First-principles data

Al, at p = 4 GPa by SevenNet-l3i5 (machine-learned potential) => average volume per atom 15.7 Å³ per atom [expt.: Al (Fm-3m) at ambient pressure: volume = 16.41 Å³/atom (diffraction)]